At the WC level, dhcp palladium (space group P6_3/mmc, No. 194) (+3% biaxial strain in the (0001) plane) (remark: doubtful) shows a mean Fermi velocity of 2.078 10⁵ m/s.
According to PW91, NaZn2 (space group P6/mmm) (at 4 GPa) (remark: doubtful) has a mean Fermi velocity of 9.518 10⁵ m/s.
According to LDA, intermetallic Eu2HgBi (space group Fm-3m, No. 225) has a mean Fermi velocity of 4.816 10⁵ m/s and a largest spin moment on one atom of 7.185 μB.
According to GGA-PBE, AlCu (space group R-3m) (-0.5% biaxial strain in the (10-10) plane) (remark: doubtful) has a mean Fermi velocity of 7.741 10⁵ m/s.
At the rev-vdW-DF2 level, HgS (mercury sulfide) (space group Cmcm, No. 63) (on the lattice of PbS) shows a mean Fermi velocity of 2.829 10⁵ m/s.
At the GGA-PBE level, MnFeSe2 (manganese iron selenide) (space group P-3m1, No. 164) (-2.4% uniaxial strain along [0001]) shows a mean Fermi velocity of 3.119 10⁵ m/s, a largest spin moment on one atom of 3.657 μB, an energy relative to the unstrained cell of 3.446 meV/atom and a uniaxial stress, positive in tension of -2.728 GPa.
At the PBE+rVV10L level, intermetallic Co2FeAl (space group Fm-3m, No. 225) (+1.5% uniaxial strain along [001]) shows a mean Fermi velocity of 6.371 10⁵ m/s and a largest spin moment on one atom of 2.752 μB. When CoFe0.5Al0.5 (Pm-3m) is measured, the ordered moment is 2.68 μB (film, 10 nm, for Fe, 300 K, XMCD sum rules).
According to GGA-PBE, bcc silver has a mean Fermi velocity of 13.61 10⁵ m/s, an elastic constant C11 of 81.89 GPa, an elastic constant C12 of 90.73 GPa and an elastic constant C44 of 52.11 GPa.
At the GGA-PBEsol level, intermetallic NiNbMo2 (space group Fm-3m, No. 225) (remark: doubtful) shows a mean Fermi velocity of 2.128 10⁵ m/s.
According to GGA-PBE, ordered In0.75Ga0.25 (space group Cmmm, No. 65) (remark: doubtful) has a mean Fermi velocity of 10.15 10⁵ m/s.
According to revPBE, SiPd (space group P6_3/mmc, No. 194) (remark: doubtful) has a mean Fermi velocity of 7.375 10⁵ m/s.
At the rev-vdW-DF2 level, CuInSi (space group I4mm) (remark: doubtful) shows a mean Fermi velocity of 10.21 10⁵ m/s.
According to GGA-PBEsol, InGaNSb (space group P3m1, No. 156) (+0.5% biaxial strain in the (0001) plane) (remark: doubtful) has a mean Fermi velocity of 4.305 10⁵ m/s.
According to GGA-PBEsol, MnTe (manganese telluride) (space group P6_3/mmc, No. 194) has a mean Fermi velocity of 3.128 10⁵ m/s, a shear modulus (Hill average) of 27.90 GPa, a Young's modulus (Hill average) of 67.40 GPa, a largest spin moment on one atom of 3.575 μB, a longitudinal speed of sound in a polycrystal of 3.248 km/s and a transverse speed of sound in a polycrystal of 1.972 km/s. When MnTe (P63/mmc) is measured, the ordered moment is 4.62 μB (for Mn, at 2 K, by neutron diffraction, on a single crystal). When MnTe (F-43m) is measured, the Young's modulus is 34 GPa (film, nanoindentation on the). When MnTe (hexagonal, P63/mmc) is measured, the longitudinal speed of sound is 3.42 km/s (82 K, in 40 kOe magnetic field) and the transverse speed of sound is 1.83 km/s (81 K, in 40 kOe magnetic field).
At the LDA level, GaAl2 (space group P-3m1) (-2.4% biaxial strain in the (0001) plane) (remark: doubtful) shows a mean Fermi velocity of 13.06 10⁵ m/s.
At the LDA level, ordered TiSe0.5S0.5 (space group Imm2, No. 44) (-0.75% biaxial strain in the (100) plane) shows a mean Fermi velocity of 2.355 10⁵ m/s, an energy relative to the unstrained cell of 1.708 meV/atom and a mean in-plane stress, positive in tension of -2.395 GPa.
According to PBE+SOC, MgPd3 (space group Pm-3m) (on the lattice of MgAg3) (remark: doubtful) has a mean Fermi velocity of 2.820 10⁵ m/s.
According to revPBE, HfN (space group P63/mmc) (+3.6% uniaxial strain along [0001], other dimensions held) (remark: doubtful) has a mean Fermi velocity of 4.928 10⁵ m/s.
According to GGA-PBE, CdTe (cadmium telluride) (space group I-4m2, No. 119) (on the lattice of HgTe) has a mean Fermi velocity of 11.66 10⁵ m/s.
According to RPBE, Au (space group Im-3m) has a mean Fermi velocity of 14.15 10⁵ m/s.
At the rev-vdW-DF2 level, ZnCuO2 (zinc copper oxide) (space group P4mm, No. 99) (on the lattice of ZnSnO2) shows a mean Fermi velocity of 4.932 10⁵ m/s.
At the optB88-vdW level, PtBi (space group Pm-3m) (remark: doubtful) shows a mean Fermi velocity of 9.203 10⁵ m/s.
According to LAK, PdPtBiI (palladium platinum bismuth iodide) (space group P3m1, No. 156) (remark: doubtful) has a mean Fermi velocity of 5.112 10⁵ m/s.
According to PW91, intermetallic HfMo (space group P-6m2, No. 187) (remark: doubtful) has a mean Fermi velocity of 2.848 10⁵ m/s.